Q: What does PBEsol give for ordered Ge₀.₃₇₅Si₀.₆₂₅ (space group R3m)?
A: The a is 3.900 Å, the lattice parameter c is 38.18 Å, the ρ_calc is 3.550 g/cc and the mean nearest-neighbour distance is 2.367 Å.

Q: What does PBEsol give for S8 Ta1 Ti2 V1 (space group Cmm2) (+1.5% biaxial strain in the (100) plane)?
A: The a is 8.173 Å, the unit-cell parameter b is 8.393 Å, the lattice parameter c is 6.699 Å, the ρ_calc is 4.221 g/cc, the mean nearest-neighbour distance is 2.345 Å and the d_min(V–first shell) is 2.289 Å.

Task: estimate the PBEsol result for Ca1 O6 Pb1 Ti2 (space group P4/mmm) (at 8 GPa).
Answer: a 3.829 Å, lattice parameter c 7.665 Å, ρ_calc 6.487 g/cc and mean nearest-neighbour distance 2.061 Å

Task: estimate the PBE result for Al1 O4 Ta1 (space group C2/m) (-1.5% uniaxial strain along [010]).
Answer: a 12.34 Å, unit-cell parameter b 3.755 Å, lattice parameter c 6.535 Å, ρ_calc 6.268 g/cc, mean nearest-neighbour distance 1.873 Å and d_min(Ta–first shell) 1.822 Å
Measurements on Al1 O4 Ta1 (C2/m) find a = 12.135, b = 3.776, c = 6.449 Å (database entry for the structure in Z. Anorg. Allg. Chem. 596, on the paper's own axes). Measurements on unstrained Al1 O4 Ta1 (alumotantite, Pbcn) find a density of 7.47 g/cm³.

Q: What does PBE+U give for Cd1 Mn2 O5 Si1 (space group P4/nmm)?
A: The a is 6.764 Å and the lattice parameter c is 4.919 Å.

Q: What does PBE+D3(BJ) give for TeSe5 (space group C2)?
A: The a is 14.15 Å, the unit-cell parameter b is 8.180 Å, the lattice parameter c is 5.278 Å, the ρ_calc is 5.681 g/cc, the mean nearest-neighbour distance is 2.489 Å and the β angle of the conventional unit cell is 90.14 °.

Q: What does PBE give for Cs2NiAs2 (space group Cmcm)?
A: The a is 7.250 Å, the unit-cell parameter b is 14.81 Å and the lattice parameter c is 6.177 Å.

Task: estimate the PBE result for ordered HgSe₀.₅Te₀.₅ (space group P-4m2).
Answer: a 4.581 Å, lattice parameter c 6.443 Å, ρ_calc 7.463 g/cc, mean nearest-neighbour distance 2.774 Å, d_min(Te–first shell) 2.855 Å and distance from Te to its farthest first-shell neighbor 2.855 Å

Q: What does rev-vdW-DF2 give for Ge3 S2 Se2 Sn1 (space group Pm) (+3% biaxial strain in the (001) plane)?
A: The a is 4.466 Å, the unit-cell parameter b is 3.989 Å, the lattice parameter c is 10.87 Å, the ρ_calc is 4.793 g/cc, the mean nearest-neighbour distance is 2.516 Å and the d_min(Se–first shell) is 2.626 Å.

Task: estimate the r2SCAN result for SnSi7 (space group P3m1) (+1% biaxial strain in the (0001) plane).
Answer: a 3.969 Å, lattice parameter c 12.95 Å, ρ_calc 2.964 g/cc, mean nearest-neighbour distance 2.389 Å, d_min(Si–first shell) 2.355 Å and distance from Si to its farthest first-shell neighbor 2.591 Å

Task: estimate the PBE result for ZnSnF6 (space group Pm) (-4.5% biaxial strain in the (100) plane).
Answer: a 4.309 Å, unit-cell parameter b 5.431 Å, lattice parameter c 4.823 Å, ρ_calc 4.815 g/cc, mean nearest-neighbour distance 1.938 Å and d_min(Zn–first shell) 1.840 Å

Task: estimate the PBEsol result for In3Ga2As2Sb3 (space group Cm).
Answer: a 14.53 Å, unit-cell parameter b 4.366 Å, lattice parameter c 10.70 Å, ρ_calc 5.637 g/cc, mean nearest-neighbour distance 2.591 Å and β angle of the conventional unit cell 119.8 °

Q: What does PBE give for Er1 Ni1 Ru1 Si2 (space group I-4m2)?
A: The a is 3.969 Å, the lattice parameter c is 10.04 Å, the ρ_calc is 8.044 g/cc and the mean nearest-neighbour distance is 2.496 Å.

Q: What does r2SCAN+D3(BJ) give for Pt3 Se2 Te4 (space group Cm)?
A: The a is 12.44 Å, the unit-cell parameter b is 3.949 Å, the lattice parameter c is 8.625 Å, the ρ_calc is 9.853 g/cc, the mean nearest-neighbour distance is 2.619 Å and the β angle of the conventional unit cell is 94.39 °.

Task: estimate the PBEsol result for Ge2 N2 O1 (space group I4/mmm) (at 4.5 GPa).
Answer: a 3.641 Å, lattice parameter c 9.747 Å, ρ_calc 4.864 g/cc, mean nearest-neighbour distance 1.817 Å and average Ge-site bond length (5 nearest neighbors) 1.909 Å

Q: What does PBE give for C3 Ti1 Zr2 (space group P-3m1)?
A: The a is 3.255 Å, the lattice parameter c is 7.930 Å, the ρ_calc is 6.080 g/cc and the mean nearest-neighbour distance is 2.283 Å.